FeBiO3 in P4mm; r2SCAN+rVV10; volume 12.9 Å³/atom; vs measured: FeBiO3 (R3c): volume = 12.40 Å³/atom (10 K, diffraction)
Mo3Ru2Nb3 in Immm; GGA-PBEsol; bulk modulus 248 GPa
dolomite (MgCaC2O6), ε_[11-20] = +0.8%, uniaxial; rev-vdW-DF2; volume 10.9 Å³/atom; vs measured: unstrained MgCaC2O6 (R-3): volume = 10.72 Å³/atom (diffraction)
CdPb3Se4 in Amm2, P = 4 GPa; M08-SO; calculated smallest direct gap 2.926 eV; median energy of the optical transitions 5.284 eV
CuKRb2Cs2Sb2 in R-3m, +2% biaxial (10-10) strain at constant perpendicular cell length; GW (G0W0@r2SCAN); calculated smallest direct gap 1.513 eV
CdZnSi2As4 in I-4; r2SCANh; calculated smallest direct gap 1.849 eV
V2C in P-3m1; r2SCAN meta-GGA; energy of formation -0.60 eV/atom; vs measured: V2C (phase not stated): formation enthalpy = -147.5 kJ/mol (298 K)
pyrite LiO2, P = 2.5 GPa; GGA-PBEsol; density of states within about 0.4 eV of the Fermi level 1.160 states/eV per atom
PdO2F in C2221; PET-OMat-S (machine-learned potential); bulk modulus 40 GPa
NaF5 in I41/amd, P = 20 GPa; SG4; calculated band gap 0.96 eV
In8Y3Ca in R3m; PET-OMAD-S (machine-learned potential); energy of formation -0.42 eV/atom
Hg3Mg4Se3Te4 in R3m; PET-OMAD-S (machine-learned potential); volume 30.8 Å³/atom
Pb2HfBaO6 in F-43m; HSE06 hybrid DFT; calculated smallest direct gap 4.046 eV; median energy of the optical transitions 8.516 eV
NiSr3N2O in P4/mmm; HSE06 hybrid DFT (remark: not the ground state); largest spin moment on one atom 1.212 μB
Cu4AgPt3 in Pmm2, -3% axial strain along [010] at fixed cross-section; EAM (force field); energy relative to the unstrained cell 7.256 meV/atom; uniaxial stress, positive in tension -5.908 GPa
CuNiBa2As2 in P-6m2; r2SCAN meta-GGA; calculated band gap 0.00 eV
Al2Au2Ni2TaZr in P3m1; PET-OMat-S (machine-learned potential) (remark: without LO-TO splitting); top optical phonon 326 cm-1
NiLi2Br5 in Cm, ε_biax = +0.8% in the (010) plane; r2SCAN meta-GGA; net moment 0.00 μB/atom
SnZnNa2Se4 in I-42m, P = 1 GPa; revTPSS (remark: doubtful); mean electron mass 0.43 m_e
C9H9ClO3 in P21, at 2 GPa; rVV10; volume 8.9 Å³/atom; vs measured: C9H9ClO3 (P21) at ambient pressure: volume = 10.29 Å³/atom (122 K, diffraction)
BiMnKCl6 in P312; GGA-PBEsol; shear modulus (Hill average) 6.22 GPa; Young's modulus (Hill average) 16.50 GPa; elastic constant C11 34.32 GPa; elastic constant C12 19.72 GPa; elastic constant C13 11.00 GPa; elastic constant C33 13.47 GPa
Au4CuBi4 in I-42m; vdW-DF3-opt1; volume 23.8 Å³/atom
RbLiZnTe2 in I-4m2; DFT-LDA (remark: without LO-TO splitting); top optical phonon 368 cm-1
IrNbSi in Pnma; GGA-PBEsol; energy of formation -0.91 eV/atom
CuInSn2O6 in R3, -3% uniaxial strain along [0001]; r2SCAN meta-GGA; mean transverse strain 0.648 %
ZnSr2F6 in I4/mmm; DD-r2SCANH; calculated band gap 9.67 eV
Co2PtW2Si4 in P3m1; PET-OMat-S (machine-learned potential); energy of formation -0.10 eV/atom
In12Mn in Im-3; r2SCAN meta-GGA; net moment 0.30 μB/atom
C6H22Br4N2Sn in P-1; r2SCAN meta-GGA; calculated smallest direct gap 4.485 eV
Co2NiPd in P21/m, on the lattice of Co2NiCu; GGA-PBEsol; calculated band gap 0.00 eV
VHf3C3N in R3m; HSE06 hybrid DFT (remark: doubtful: it includes the strain energy of another functional's geometry); energy of formation -1.17 eV/atom
Pb2LiNaS3 in Cm; HSE12s+SOC; mean electron mass 0.39 m_e